Calculated properties

Mo | PBE | mean density of states in a window of roughly ±0.2 eV centred on E_F: 0.639 states/eV per atom | average band velocity magnitude at E_F: 7.756 10⁵ m/s
Pb2SiGe3 (Cm) | PET-OMat-S (machine-learned potential) | K_0: 44 GPa
NaNbO3 (Amm2) | MACE-MPA-0 (machine-learned potential) | average volume per atom: 13.1 Å^3/atom; vs measured: NaNbO3 (Pbcm): volume = 11.92 Å³/atom (diffraction)
Pt2Ni2GeSi3 (P4mm) | PET-OMat-S (machine-learned potential) | polycrystalline shear modulus in the Voigt-Reuss-Hill approximation: 48.83 GPa | E_VRH: 132.5 GPa | C11: 165.1 GPa | C12: 139.2 GPa | C13: 127.9 GPa | C33: 313.7 GPa
Sn2Ge2Se3Te (Pm), +2.25% shear, axes [010] and [001] | HSE06@PBE | calculated bandgap energy: 0.99 eV
HfZr2WC4 (Cm), under uniaxial strain of +0.5% in the [001] direction | PBEsol | maximum first-shell bond length around carbon: 2.347 Å | avg. transverse strain ε_T: -0.113 %
HgCd2Zn2S5 (R3m), biaxial ε_∥ = +3%, (0001) plane | PBE | calculated bandgap energy: 0.64 eV
Ba2YTaO6 (P4/mmm), -2% uniaxial strain along [110] | PBE (remark: doubtful) | reciprocal of the direction-averaged inverse hole effective mass: 0.719 mₑ
TiSi3O8 (Cmmm), at the lattice parameters of SnSi3O8 | PBEsol | average nearest-neighbour interatomic distance: 1.820 Å | mean bond length between the Ti site and its 6 nearest neighbours: 1.952 Å
BaPbTi2O6 (Fm-3m) | r2SCAN | polycrystalline shear modulus in the Voigt-Reuss-Hill approximation: 110.8 GPa | E_VRH: 277.6 GPa | C11: 315.6 GPa | C12: 122.4 GPa | C44: 121.5 GPa
Pt3Ni6Cu3C5 (P-62m) | PBE | cell length a: 8.398 Å | lattice parameter c: 2.872 Å
WC (P63mc) | LDA | average volume per atom: 12.2 Å^3/atom; vs measured: WC (P-6m2): volume = 10.38 Å³/atom (diffraction)
W6C5 (C2/m) | PBE | ρ_calc: 15.92 g cm⁻³ | average nearest-neighbour interatomic distance: 2.155 Å | cell length a: 5.302 Å | b lattice parameter: 9.187 Å | lattice parameter c: 5.280 Å | β (conventional cell): 109.4 deg
Y2TiSiO7 (Cm) | r2SCAN | effective mass of electrons: 2.98 mₑ
GeSiO4 (P21), +1% uniaxial strain along [100] | PET-OMat-S (machine-learned potential) | average volume per atom: 15.6 Å^3/atom
AgNO2 (Imm2), under uniaxial strain of -1.2% in the [100] direction | rev-vdW-DF2 | effective mass of electrons: 1.56 mₑ
AlTaSe4 (P-6m2) | PET-OMat-S (machine-learned potential) (remark: doubtful: it includes the strain energy of another functional's geometry) | formation energy from the elements: -0.55 eV per atom
Ge4S2TeSe (Pm) | rVV10 | average volume per atom: 25.0 Å^3/atom
YLuAl2O6 (P21/c) | r2SCAN | effective mass of electrons: 0.42 mₑ
Cd2SeTe (R3m) | revPBE | average volume per atom: 33.7 Å^3/atom
Cu2Se (Pn-3m), P = 1.5 GPa | PBE | effective mass of electrons: 0.35 mₑ
VSnS4 (P3m1), ferromagnetic (10-10) sheets with alternating magnetization | LDA | mean density of states in a window of roughly ±0.4 eV centred on E_F: 0.504 states/eV per atom | maximum site-projected spin moment: 0.727 μ_B
ScPb2SbO6 (P4/mmm) | MACE-MPA-0 (machine-learned potential) | polycrystalline shear modulus in the Voigt-Reuss-Hill approximation: 79.20 GPa | E_VRH: 200.4 GPa | C11: 242.4 GPa | C12: 97.72 GPa | C13: 86.62 GPa | C33: 253.8 GPa
AgCrSe2 (R3m) | PBE | magnetization M: 0.75 μ_B/atom; vs measured: saturation moment per atom = 0.7 μB (hexagonal delafossite-type, polar R3m, single crystal, in a saturating field, pulsed-field magnetization)
Ge2CSe6 (C222) | MACE-MPA-0 (machine-learned potential) (remark: doubtful: it relaxed to a cell whose proportions differ from the given one's by over 8%) | lowest optical phonon frequency at Γ (imaginary shown as negative): -34.73 cm⁻¹
C (Fd-3m), P = 6 GPa | PBEsol | effective mass of electrons: 0.39 mₑ; vs measured: C (diamond, Fd-3m) at ambient pressure: electron mass = 0.386 m_e (single crystal, conductivity, time-resolved cyclotron resonance)
CdHgPBr (Pmm2), P = 2 GPa | r2SCAN | calculated bandgap energy: 1.29 eV
BaPbSn2O6 (P4/mmm), under uniaxial strain of -1.6% in the [110] direction | r2SCAN+rVV10 | average volume per atom: 13.6 Å^3/atom
SrAl2ZrO6 (Imm2), biaxial ε_∥ = +0.8%, (001) plane | rigid-ion Morse (force field) | average volume per atom: 10.6 Å^3/atom
Mn3Pt (P63/mmc) | PET-OMat-S (machine-learned potential) | average volume per atom: 12.1 Å^3/atom; vs measured: Mn3Pt (Pm-3m): volume = 14.08 Å³/atom (diffraction)
NaAsF4 (Cmcm) | LDA (remark: doubtful: it includes the strain energy of another functional's geometry) | formation energy from the elements: -2.47 eV per atom
HfSnSe4 (I-4) | PBE | reciprocal of the direction-averaged inverse hole effective mass: 0.903 mₑ